Calculations on a 2D slab of Ca2SCl2 (R-3m) (3-layer) with r2SCAN+D3(BJ) yield an ionization energy of 7.39 eV.

Calculations on the (010) surface of wolframite nickel tungstate (slab thickness = 11.2 Å) with r2SCAN+rVV10 (remark: not the ground state) yield an ionization energy of 8.00 eV.

Calculations on the (001) surface of anticotunnite lithium oxide (slab thickness = 11.7 Å) with HSE06 yield an ionization energy of 4.74 eV.

With N12, we obtain for the (11-20) surface of InAl3Sb4 (R3m) (6.6 Å film) an ionization energy of 4.56 eV.

With r²SCAN, we obtain for the (100) surface of Cs2AgBiCl6 (I4/m) (7.5 Å film) an ionization energy of 6.38 eV. Experiment gives Cs2AgBiCl6 (Fm-3m) an ionisation energy of 6 eV (film, UPS).

With LDA, we obtain for a 2D slab of Pt3Se4Te2 (Cm) (1-layer slab) (remark: doubtful) an ionization energy of 5.24 eV.

Calculations on the (11-20) surface of ordered AlP0.5As0.5 (P-6m2) (slab thickness = 9.1 Å) with GGA-PBEsol yield an ionization energy of 5.17 eV.

With WC, we obtain for the (11-20) surface of YGaSe2 (R-3m) (slab thickness = 6.0 Å) an ionization energy of 3.91 eV.

With HSEsol, we obtain for the (10-11) surface of MgZn2N2 (P-3m1) (slab thickness = 5.1 Å) an ionization energy of 4.27 eV.

Calculations on the (100) surface of PbSn4Se5 (C2/m) (slab thickness = 6.1 Å) with GGA-PBEsol (remark: doubtful: the cells may differ in a second way, such as a distortion that only some of them made, so their differences needn't come from the stated change) yield an ionization energy of 4.71 eV.

With GGA-PBEsol, we obtain for the (100) surface of Cs3TaO4 (I-42m) (slab thickness = 6.1 Å) an ionization energy of 3.93 eV.

Calculations on the (010) surface of B4PAs2Sb (Cm) (slab thickness = 8.5 Å) with EV93 yield an ionization energy of 4.90 eV.

Calculations on the (110) surface of CaHe2ZrF6 (Fm-3m) (slab thickness = 9.0 Å) with HSE06 yield an ionization energy of 9.89 eV.

With rMS-RPBEl, we obtain for the (10-11) surface of Hf2CN4 (P-3m1) (slab thickness = 8.5 Å) an ionization energy of 5.41 eV.

With HSE06@PBE, we obtain for the (010) surface of SiGe2N4 (P2_1/m) (slab thickness = 4.5 Å) an ionization energy of 6.82 eV.

With GGA-PBEsol, we obtain for the (100) surface of PbCdSnTe3 (Imm2) (4.4 Å film) an ionization energy of 4.48 eV.